Calculations on BeLi2SiS4 (I-4) with r²SCAN yield a net moment of 0.0 μB per atom. Calculations on ThCdN2 (R-3m) with r²SCAN yield an energy of formation of -0.9 eV per atom. Calculations on TcRh2 (Cmcm) with time-dependent r2SCAN yield a main peak of electron energy loss by TDDFT of 31.1 eV. With HSE06+D3, we obtain for GaYSe3 (Cmc21) a net moment of 0.0 μB per atom. Calculations on Zr4CuGe (I422) with r²SCAN yield a volume of 20 Å³ per atom. With r²SCAN, we obtain for FeRhBe2 (Fm-3m) a volume of 10 Å³ per atom. Calculations on AcPbTe (I4/mmm) with r²SCAN yield a share of sunlight that a flat surface absorbs of 51 %, a transmittance of daylight through a film 200 nm thick of 3 % and a ratio of the second-greatest to the greatest of the three principal plasma energies of 1. Calculations on Pd6Y2B (Fm-3m) with GGA-PBEsol yield an energy of formation of -0.8 eV per atom. Calculations on NiZrTe5 (Cmcm) with r2SCAN+rVV10 yield a highest plasma frequency of 4.45 eV and a ratio of the highest to the middle plasma frequency of 1.5. Calculations on GaCuGeSiAs4 (I-4) with r²SCAN yield a calculated band gap of 0.6 eV. With HSE, we obtain for MoRe2Se4 (P-1) a calculated least direct gap of 1.89 eV. Calculations on KHSe (R3m) with r2SCAN+rVV10 yield a volume of 25 Å³ per atom. With r2SCAN+rVV10, we obtain for Bi2YO4Cl (P4/mmm) a density of 7.66 g/cm³, an energy above competing phases of -88 meV/atom and a cohesive energy of 5.07 eV/atom. Calculations on MgBeGeSe4 (I-4) (temperature: 300, carriers: holes, doping: 19) with AMSET in r2SCAN with spin-orbit coupling yield a Seebeck coefficient with 10¹⁹ holes per cm³ at 300 K by AMSET of 258 μV/K. With r²SCAN, we obtain for Sc2NiN2 (I4/mmm) a net moment of 0.0 μB per atom. Calculations on MoV3P4 (P-6m2) with phonons alone in r2SCAN, at 300 K yield a mean free path of electrons at 300 K in r2SCAN of 8.1 nm. Calculations on YCsTe2 (R-3m) with r2SCAN+rVV10 yield a mean electron mass of 0.57 electron masses. Calculations on CsRbAsP2 (Fmmm) with r²SCAN yield a density-of-states mass of the electrons of 1.876 mₑ, an electron mass in the lightest direction of 0.46 mₑ, an electron mass in the heaviest direction of 4.36 mₑ, an electrons' distance to the next band at their edge of 0.64 eV, a density-of-states mass of the holes of 0.845 mₑ and a hole mass in the lightest direction of 0.529 mₑ. Calculations on GaPdLi (Pnma) with r²SCAN yield an energy of formation of -0.6 eV per atom. With HSE06, on the structure from r2SCAN, of the electrons alone, at long wavelengths, we obtain for RbCaLu(CN2)F4 (Pnma) a birefringence in HSE06 of 0.226 and a refractive index in HSE06 of 1.536. Calculations on AuPd2K3H7 (P2/m) with r2SCAN+rVV10 yield a net moment of 0.0 μB per atom. In the lab, RuSi4P4 (P1) shows an optical gap of 1.9 eV (at an unstated temperature, by diffuse reflectance). Calculations on RuSi4P4 (P1) with HSE yield a calculated band gap of 2.2 eV. Calculations on HgRhY2 (Fm-3m) (wavelength: 633, thickness: 10) with PBEsol, from the optical spectrum yield a plasma energy of the free electrons of 5.54 eV. With PBEsol, from the optical spectrum, we obtain for Rh4SrGe6 (P-6m2) (wavelength: 633, thickness: 10) a plasma energy of the free electrons of 3.32 eV.